When TaAgRb2O4(110) surface [P4/mmm] is calculated with r2SCAN, the γ_surf is 0.60 J/m^2.

When Ca2Nd2FeNb3O14 [P2/c] is calculated with r2SCAN+U (remark: 4f moments left out), the maximum local moment m_max is 4.03 μB, the net magnetization is 0.00 T and the min(E_non-FM) − E_FM is -8 meV per magnetic atom.

When Mg5Rb2B4N8 [C2/c] is calculated with r2SCAN, the computed electronic band gap is 2.89 eV.

We ran r2SCANh on V16PdAg8Ca3O48 [P4] and found that its density is 4.14 g/cm³ and its energy above the convex hull of competing phases is 12 meV atom⁻¹.

We ran r2SCAN on Ac2ScAlO6 [R-3] and found that its density is 8.21 g/cm³, its energy above the convex hull of competing phases is 3 meV atom⁻¹ and its crystal binding energy relative to isolated atoms is 6.87 eV per atom.

We ran r2SCAN on nickel ditelluride (NiTe2) [Pa-3] and found that its V/N is 22.6 Å3/atom. In the lab, NiTe2 (P-3m1) shows a volume of 22.94 Å³/atom (diffraction).

When ReAl7In8Cu16S32 [P-4] is calculated with r2SCANh, the total magnetic moment per atom is 0.00 Bohr magnetons per atom.

We ran r2SCAN on Nb10Ge7(0001) surface [P-31m] and found that its work function is 3.77 eV.